First-principles data

Q: What does MEAM (force field) give for the PdNi (100) surface (space group C2/m) (12.8 Å thick film)?
A: The surface energy per unit area is 1.5 J/m².

Task: estimate the DFT-PBEsol result for a (100) film of Al2Cu (about 13 Å thick, with Ir for the outermost Cu) (remark: doubtful).
Answer: vacuum work function 4.5 eV

Q: What does DFT-PBE give for a Pb-on-Al substitution in Ti2AlN (space group P63/mmc) (1 out of 8)?
A: The lattice parameter a is 3.010 Å, the c-axis lattice parameter is 13.72 Å, the average nearest-neighbor distance at the 12-coordinate dopant site is 2.954 Å and the change in average atomic volume is 1.609 %.

Task: estimate the DFT (LDA) result for Mg2TiGeO6 (space group R3).
Answer: mean electronic dielectric constant ε∞ 4.267, directionally averaged long-wavelength refractive index 2.066 and ne − no -0.217

As measured, In0.8Al0.2P (P63mc) has a band gap of 1.8 eV (nanostructure, 300 K, broad cathodoluminescence peak assigned to the shell).
Q: What does DFT-PBE give for ordered In0.8Al0.2P (space group Imm2)?
A: The theoretical lowest direct band-gap energy E_dir is 0.837 eV.

Q: What does optB86b-vdW give for the Pb3Sn2S5 (010) surface (space group C2/m) (11.7 Å thick film)?
A: The ionisation energy is 4.5 eV.

Q: What does PBE+D3(BJ) give for the neutral Ti self-interstitial in HfTiS2Se2 (space group P-3m1) (24-atom supercell, elemental reference states)?
A: The formation enthalpy is -2.4 eV.

Task: estimate the PET-MAD-S 1.6 (machine-learned potential) result for a Sn-on-Ge substitution in GST-124 (space group R-3m) (1 out of 4).
Answer: substitutional energy -0.6 eV

Task: estimate the DFT-PBE result for a Sn-on-Pt substitution in CdPtF6 (space group R-3) (1 out of 4).
Answer: substitutional energy -5.6 eV

Q: What does DFT (LDA) give for a 2D form of W3S5Se (space group Cm) (1 ML) (remark: doubtful: it includes the strain energy of another functional's geometry)?
A: The formation energy is -0.9 eV atom⁻¹.

Q: What does DFT-r2SCAN give for a neutral O monovacancy (site 2 of 3) in ordered Hf0.25Ti0.75O2 (space group C222) (36-atom supercell, elemental reference states)?
A: The formation enthalpy is 5.5 eV.

Task: estimate the DFT-PBEsol result for the B1 cadmium monoxide (001) surface (4.7 Å thick film).
Answer: vacuum work function 5.0 eV

Task: estimate the DFT-PBE result for GaAlO3 (space group R-3).
Answer: mean atomic volume 9 Å³ per atom

As measured, GeTe (R3m) has a band gap of 0.6 eV (distorted rock salt).
Task: estimate the DFT-PBE result for alpha-germanium(II) telluride (space group R3m).
Answer: theoretical band gap 0.4 eV

In the lab, Mg0.5Zn0.5O (alloy) shows a band gap of 4.5 eV (film).
Q: What does HSE06@PBE give for the ordered Mg0.5Zn0.5O (10-10) surface (space group R-3m) (5.2 Å thick film)?
A: The theoretical band gap is 2.3 eV.

Task: estimate the DFT-r2SCAN result for InGaS2 (space group P63mc).
Answer: hole conductivity effective mass (directional harmonic mean) 0.359 m0